tetragonal SnMgNa2Se4 (space group I-4) by r²SCAN+D3(BJ)-ATM -> atomic volume 28.5 Å³/atom
monoclinic MoV5 (space group C2/m) by PBEsol -> atomic volume 13.3 Å³/atom
MgIr2 (space group Fd-3m) by r²SCAN+SOC -> atomic volume 16.4 Å³/atom; vs measured: MgIr2 (P63/mmc): volume 16.17 Å³/atom (diffraction)
cubic AlRh2Cu (space group Fm-3m) by LAK -> atomic volume 13.5 Å³/atom
orthorhombic HgZnS2 (space group Pmn2_1), ε_biax = +1.5% in the (001) plane by r2SCAN -> atomic volume 23.7 Å³/atom
hexagonal InAuZr (space group P6_3mc) by vdW-DF3-opt2 -> atomic volume 20.7 Å³/atom
wurtzite zinc monoselenide, ε_biax = -1.5% in the (10-10) plane by r2SCAN -> atomic volume 22.4 Å³/atom; vs measured: unstrained ZnSe (P63mc): volume 22.39 Å³/atom (diffraction)
K2AuCoO4 (space group Pm) by r²SCANh -> atomic volume 18.1 Å³/atom
monoclinic GaAl3Se2S2 (space group Pm) by SCAN+rVV10 -> atomic volume 23.4 Å³/atom
monoclinic NiCoV10 (space group C2/m) by HSE06 -> atomic volume 12.4 Å³/atom
AgNi2Si (space group I4/mcm) by optB86b-vdW -> atomic volume 12.8 Å³/atom
rhombohedral platinous sulfide (PtS) (space group R3m) by HISS -> atomic volume 16.5 Å³/atom; vs measured: PtS (P42/mmc): volume 18.36 Å³/atom (diffraction)
cubic double perovskite strontium aluminum niobate, ε_biax = +3% in the (111) plane by PBEsol -> atomic volume 12.2 Å³/atom
monoclinic Zr4SiGe3 (space group Pm) by PBEsol -> atomic volume 18.1 Å³/atom
orthorhombic AlScN2 (space group Cmmm) by optPBE-vdW -> atomic volume 13.1 Å³/atom
rhombohedral Mo3CrTi2 (space group R-3m) by MACE-MPA-0 (machine-learned potential) -> atomic volume 15.9 Å³/atom
orthorhombic Al3B2As5 (space group Imm2), ε_biax = -3% in the (100) plane by PET-MAD-S 1.6+D3(BJ) (machine-learned potential) -> atomic volume 17.9 Å³/atom
tetragonal PbMg2GeAs4 (space group I-4) by HSE06 -> atomic volume 26.9 Å³/atom
SrAu2MgSn (space group I-4m2) by PBEsol -> atomic volume 23.7 Å³/atom
rhombohedral AlZn2Ca (space group R-3m) by r2SCAN -> atomic volume 20.8 Å³/atom
monoclinic Bi3Al2Ga3Sb2 (space group C2) by r2SCAN -> atomic volume 30.9 Å³/atom
ScTiFe4 (space group F-43m) by optB88-vdW (remark: doubtful) -> atomic volume 13.2 Å³/atom
Ag2SnPbBr6 (space group Cm), +2% biaxial strain in the (001) plane by LDA -> atomic volume 33.8 Å³/atom
tetragonal Co4Fe3Ge (space group P4/mmm), pressure: 4 GPa by HSE06 -> atomic volume 11.6 Å³/atom